DFT results

We ran r2SCAN+rVV10 on Ag₂SnSe₂S (Cmc2₁) (remark: without LO-TO splitting) and found that its highest zone-center phonon is 304 cm-1.
When Ba3Sr3As4P2 (P-62m) is calculated with r2SCAN+rVV10 (remark: without LO-TO splitting), the highest zone-center phonon is 444 cm-1.
We ran DFT (r2SCAN) on K2ZnGe2O6 (C2221) (remark: without LO-TO splitting) and found that its highest zone-center phonon is 861 cm-1.
We ran DFT (r2SCAN) on Ni₂TiIn (Fm3̄m) (remark: without LO-TO splitting) and found that its highest zone-center phonon is 226 cm-1.
We ran r2SCAN+rVV10 on C6H5O2N (P-1) (remark: without LO-TO splitting) and found that its highest zone-center phonon is 3225 cm-1.
We ran r2SCAN+rVV10 on anticotunnite dicesium selenide (remark: without LO-TO splitting) and found that its highest zone-center phonon is 118 cm-1.
We ran PBEsol+U on CuV3O8 (Cm) (remark: without LO-TO splitting) and found that its highest zone-center phonon is 1029 cm-1.
We ran DFT (r2SCAN) on Ag₆SeF₁₂ (R3̄) (remark: has imaginary modes; without LO-TO splitting) and found that its highest zone-center phonon is 486 cm-1.
We ran DFT (r2SCAN) on CaAg₂O₄ (I4₁/a) (remark: without LO-TO splitting) and found that its highest zone-center phonon is 609 cm-1.
We ran r2SCAN+rVV10 on Ba₂AuBi (Fm3̄m) (remark: without LO-TO splitting) and found that its highest zone-center phonon is 86 cm-1.
We ran DFT (r2SCAN) on Sc₅Te₃ (P6₃/mcm) (remark: without LO-TO splitting) and found that its highest zone-center phonon is 287 cm-1.
We ran r2SCAN+rVV10 on TlPbYCl₆ (P3̄1c) (remark: has imaginary modes; without LO-TO splitting) and found that its highest zone-center phonon is 275 cm-1.
We ran r2SCAN+rVV10 on SbSiTe₃ (R3̄) (remark: without LO-TO splitting) and found that its highest zone-center phonon is 497 cm-1.
When NiPtF₆ (R3̄) is calculated with r2SCAN+U (remark: without LO-TO splitting), the highest zone-center phonon is 612 cm-1.
When BaY₂S₄ (Cmcm) is calculated with r2SCAN+rVV10 (remark: without LO-TO splitting), the highest zone-center phonon is 349 cm-1.
When SrNi₃(CO₃)₄ (R32) is calculated with r2SCAN+U (remark: without LO-TO splitting), the highest zone-center phonon is 1525 cm-1.
When CdIn2S4 (Fd-3m) is calculated with DFT (r2SCAN) (remark: without LO-TO splitting), the highest zone-center phonon is 358 cm-1. In the lab, it shows a highest zone-centre phonon of 366 cm⁻¹ (spinel, 300 K, A1g, Raman).
We ran r2SCAN+U on K2MnV2O7 (P-421m) (remark: without LO-TO splitting) and found that its highest zone-center phonon is 928 cm-1.
When half-Heusler TiCoSb (F-43m) is calculated with DFT (r2SCAN) (remark: without LO-TO splitting), the highest zone-center phonon is 261 cm-1. As measured, it has a highest zone-centre phonon of 264 cm⁻¹ (half-Heusler, 300 K, Raman spectroscopy).
We ran r2SCAN+rVV10 on RbNdTe₂ (R3̄m) (remark: without LO-TO splitting) and found that its highest zone-center phonon is 147 cm-1.
We ran DFT (r2SCAN) on BaMnS3 (P63/mmc) (remark: has imaginary modes; without LO-TO splitting) and found that its highest zone-center phonon is 358 cm-1.
When caesium tribromide (Pnma) is calculated with r2SCAN+rVV10 (remark: without LO-TO splitting), the highest zone-center phonon is 210 cm-1.
When ferrous aluminate (I4₁/amd) is calculated with r2SCAN+U (remark: without LO-TO splitting), the highest zone-center phonon is 784 cm-1.
When SrMgFe(PO₄)₂ (P1̄) is calculated with r2SCAN+U (remark: without LO-TO splitting), the highest zone-center phonon is 1146 cm-1.
When monticellite (calcium magnesium orthosilicate) (Pnma) is calculated with DFT (r2SCAN) (remark: without LO-TO splitting), the highest zone-center phonon is 966 cm-1.
We ran r2SCAN+rVV10 on C₁₃H₉CoNO₅ (C2/c) (remark: without LO-TO splitting) and found that its highest zone-center phonon is 3268 cm-1.
We ran DFT (r2SCAN) on Ba3GdRu2O9 (P63/mmc) (remark: without LO-TO splitting) and found that its highest zone-center phonon is 784 cm-1.
We ran DFT (r2SCAN) on Ag₅MgSbO₆ (P3̄1c) (remark: without LO-TO splitting) and found that its highest zone-center phonon is 654 cm-1.
When BaSn₂S₅ (Pccn) is calculated with r2SCAN+rVV10 (remark: without LO-TO splitting), the highest zone-center phonon is 355 cm-1.
When Mg9Si5 (P63/m) is calculated with DFT (r2SCAN) (remark: without LO-TO splitting), the highest zone-center phonon is 348 cm-1.
When AgInMo2O8 (P-3m1) is calculated with DFT (r2SCAN) (remark: has imaginary modes; without LO-TO splitting), the highest zone-center phonon is 977 cm-1.
We ran DFT (r2SCAN) on SrCu₂O₄ (I4₁/a) (remark: without LO-TO splitting) and found that its highest zone-center phonon is 678 cm-1.